Simulation summary

With DFT-HSE06, we obtain for ScYPt2 in Amm2 (remark: doubtful: it includes the strain energy of another functional's geometry) an enthalpy of formation of -1.34 eV per atom.

Calculations on Hg6Se4TeS in Cm with r²SCANh yield a V/N of 29.6 Å³ per atom.

With r²SCAN+D3(BJ), we obtain for orthorhombic copper metagermanate (biaxially strained by -0.5% in the (001) plane) (remark: not the ground state) a V/N of 11.7 Å³ per atom. In experiments on unstrained CuGeO3 (Pmma), the volume is 11.95 Å³/atom (diffraction).

With DFT-PBEsol, we obtain for HfCoNiSi2 in I-4m2 an enthalpy of formation of -0.81 eV per atom.

With DFT-PBEsol, we obtain for wolframite-type NiMoO4 in P2/c (+1.2% uniaxial strain along [100]) (remark: not the ground state; without LO-TO splitting) a highest optical phonon frequency at Γ of 782 cm-1. As measured, unstrained NiMoO4 (P2/c) has a highest zone-centre phonon of 852 cm⁻¹ (polycrystal, 295 K, Raman spectroscopy).

With PET-MAD-S 1.6 (machine-learned potential), we obtain for K2GeBr4 in C2/m a lowest Γ-point phonon frequency excluding acoustic modes (imaginary reported as negative) of -67.37 cm-1.

Calculations on Nb4Pt in Fmmm with MS1 yield a computed energy gap of 0.00 eV.

Calculations on CaIr2O6 in P-31m with DFT-r2SCAN (remark: doubtful) yield a V/N of 12.9 Å³ per atom.

Calculations on Al3PSb2 in Imm2 (biaxially strained by +1.5% in the (001) plane) with DFT-PBEsol (remark: without LO-TO splitting) yield a highest optical phonon frequency at Γ of 404 cm-1.

With DFT-PBEsol, we obtain for Nb4Mo in I4/m (biaxially strained by -0.5% in the (001) plane) an electronic DOS in a window of about ±0.2 eV centered on the Fermi energy of 1.119 states/eV per atom, an E(ε) − E(0) of 0.583 meV atom⁻¹ and a mean in-plane normal stress in the tension-positive convention of -1.245 GPa.

With GFN1-xTB (tight binding), we obtain for ordered AlP0.5As0.25Sb0.25 in Pmm2 a Voigt–Reuss–Hill shear modulus of 28.51 GPa, a VRH Young's modulus of 75.32 GPa, a ν (Hill average) of 0.321, a theoretical Vickers hardness (Hv, empirical model) of 4.305 GPa, a longitudinal acoustic velocity (polycrystalline average) of 5.616 km s⁻¹ and a transverse elastic wave velocity in the polycrystal of 2.884 km s⁻¹.

With DFT-r2SCAN, we obtain for CuNiIn3 in P3m1 a density ρ of 8.495 g/cm3, a mean distance to the closest neighbouring atom of 2.633 angstrom, a length of lattice vector a of 4.465 angstrom, a c-axis lattice parameter of 5.285 angstrom and a mean distance d_avg of the 11 nearest atoms from the Cu site of 2.804 angstrom.